Simulation summary

N$_4$Sn$_3$ [P31c] / r²SCAN / a-axis length: 9.116 Å / unit-cell edge length c: 6.590 Å / density: 5.772 g/cm³ / mean nearest-neighbour distance: 2.031 Å / d$_{min}$(Sn–any atom): 2.025 Å [lab value: N4Sn3 (γ, spinel, Fd-3m): density = 7.42 g/cm³]
wurtzite InP [P6$_3$mc] / PBEsol / compression modulus: 67 GPa [lab value: InP (F-43m): bulk modulus = 72.7 GPa]
Os$_2$Si$_2$Th [I4/mmm], +3% axial strain in the [001] direction / r²SCAN (remark: without LO-TO splitting) / highest optical phonon frequency at Γ: 392 1/cm
NiFePBr, sheet, -1.6% uniaxial strain in its plane, at right angles to a shortest lattice vector / PBEsol / in-plane strain perpendicular to the loading direction: 0.466 %
AuGaSe2 [P3m1], at 1 GPa / PBE / mean atomic volume: 26.2 A^3/atom
Sc5N4P [R-3m], +4.5% biaxial strain in the (11-20) plane / MACE-MPA-0 (machine-learned potential) / elastic strain energy: 49.76 meV per atom / ⟨σ$_∥$⟩ (tension positive): 12.88 GPa
cadmoselite (CdSe) / PET-OMAD-S (machine-learned potential) / Hill shear modulus: 14.21 GPa / isotropic Young's modulus in the Voigt–Reuss–Hill (VRH) scheme: 39.02 GPa / single-crystal elastic constant C11: 70.72 GPa / single-crystal elastic constant C12: 44.69 GPa / single-crystal elastic constant C13: 37.22 GPa / single-crystal elastic constant C33: 82.01 GPa [lab value: shear modulus = 15.3 GPa, Young's modulus = 50 GPa, C11 = 74 GPa (single crystal, 298 K), C12 = 45.2 GPa, C13 = 39.3 GPa (hexagonal, single crystal, constant electric field), C33 = 83.6 GPa (hexagonal)]
h-NSc [P6$_3$/mmc] / PET-OMAD-S (machine-learned potential) / mean atomic volume: 13.1 A^3/atom [lab value: NSc (Fm-3m): volume = 10.94 Å³/atom (diffraction)]
Hf2GeSiO8 [Cmm2] / mBJ / directionally averaged hole effective mass (harmonic mean): 2.422 mₑ
B$_6$Th [Pm$\bar{3}$m], biaxial ε$_∥$ = +1.6%, (001) plane / optB86b-vdW / mean density of states in a window of roughly ±0.2 eV centred on E$_F$: 0.239 states/eV per atom
Ni$_3$PdRu$_4$Si$_4$ [Pm] / LDA (remark: doubtful: it includes the strain energy of another functional's geometry) / formation energy from the elements: -0.47 eV/atom
Mo3ReS5Se3 [Cm, no. 8], ε_biax = -1.2% in the (100) plane / PBE+D3(BJ) / longest Mo–X distance (X = first-shell neighbor): 2.563 Å / out-of-plane strain normal to (100): 0.535 %
K$_2$MgO$_2$ [Immm] / MACE-MPA-0 (machine-learned potential) / formation energy from the elements: -1.65 eV/atom
ordered Ge$_{0.5}$Si$_{2.5}$N$_4$ [Pm], biaxial ε$_∥$ = -1.2%, (100) plane / PBE0 / computed E$_g$: 6.51 eV
ordered W$_{0.5}$Mo$_{0.5}$Ge$_{0.25}$Si$_{1.75}$ [P4mm], biaxial ε$_∥$ = +2.4%, (001) plane / r²SCAN / a-axis length: 3.301 Å / unit-cell edge length c: 15.60 Å / density: 8.097 g/cm³ / mean nearest-neighbour distance: 2.569 Å / shortest Ge–X distance (X in the first shell): 2.606 Å / longest Ge–X distance (X = first-shell neighbor): 2.722 Å
Zr3Al [Pm-3m] / PBE / compression modulus: 100 GPa